DFT results

Formula & Space group & System & measured & Theory & Result \\
\hline
Bi$_{2}$CuSn & Pm, No. 6 & - & - & PBEsol & ρ 9.761 g/cm³; average distance from each atom to its closest neighbor 2.848 Å; lattice parameter a 3.155 Å; unit-cell parameter b 3.358 Å; unit-cell parameter c 9.739 Å; lattice angle β of the conventional cell 98.37 deg \\
CdHgSSe & P3m1, No. 156 & - & - & PBE & ρ 6.194 g/cm³; average distance from each atom to its closest neighbor 2.610 Å; lattice parameter a 4.318 Å; unit-cell parameter c 7.041 Å; average of the 4 shortest interatomic distances from the Hg site 2.644 Å \\
ScBiAl2O6 & R32 & - & - & PBE & ρ 6.423 g/cm³; average distance from each atom to its closest neighbor 1.973 Å; lattice parameter a 5.295 Å; unit-cell parameter c 12.90 Å; average of the 12 shortest interatomic distances from the Sc site 2.654 Å \\
dimanganese arsenide & P4/nmm, No. 129 & - & a = 3.769, c = 6.278 Å (Cu2Sb type) & r2SCAN & ρ 6.518 g/cm³; average distance from each atom to its closest neighbor 2.584 Å; lattice parameter a 3.797 Å; unit-cell parameter c 6.530 Å; mean distance between the Mn site and its first-shell neighbors 2.744 Å \\
pyrochlore silver tantalate & Fd$\bar{3}$m, No. 227 & -1.2% biaxial strain in the (110) plane & unstrained AgTaO3 (perovskite type): density = 9.244 g/cm³ (X-ray cell volume) & r2SCAN & ρ 8.029 g/cm³; average distance from each atom to its closest neighbor 2.091 Å; shortest O–neighbor distance in the first coordination shell 1.958 Å; longest O bond length in the first coordination shell 1.993 Å; strain along the (110) plane normal 0.994 % \\
CdI2-type platinum diselenide & - & - & density = 9.53 g/cm³, a = 3.728, c = 5.081 Å (1T) & PBE+D3(BJ) & ρ 9.883 g/cm³; average distance from each atom to its closest neighbor 2.526 Å; lattice parameter a 3.773 Å; unit-cell parameter c 4.812 Å; average of the 6 shortest interatomic distances from the Pt site 2.526 Å \\
marcasite-type iron diphosphide & Pnnm, No. 58 & - & density = 5.107 g/cm³ (loellingite, 298 K), a = 4.99 Å (oP6, on the paper's own axes) & PBE & ρ 5.088 g/cm³; average distance from each atom to its closest neighbor 2.247 Å; lattice parameter a 4.976 Å; unit-cell parameter b 5.661 Å; unit-cell parameter c 2.730 Å; average of the 4 shortest interatomic distances from the P site 2.258 Å \\
Y2PbZrO6 & R32 & - & - & PBEsol & ρ 6.466 g/cm³; average distance from each atom to its closest neighbor 2.112 Å; lattice parameter a 5.918 Å; unit-cell parameter c 14.54 Å; average of the 6 shortest interatomic distances from the Y site 2.244 Å \\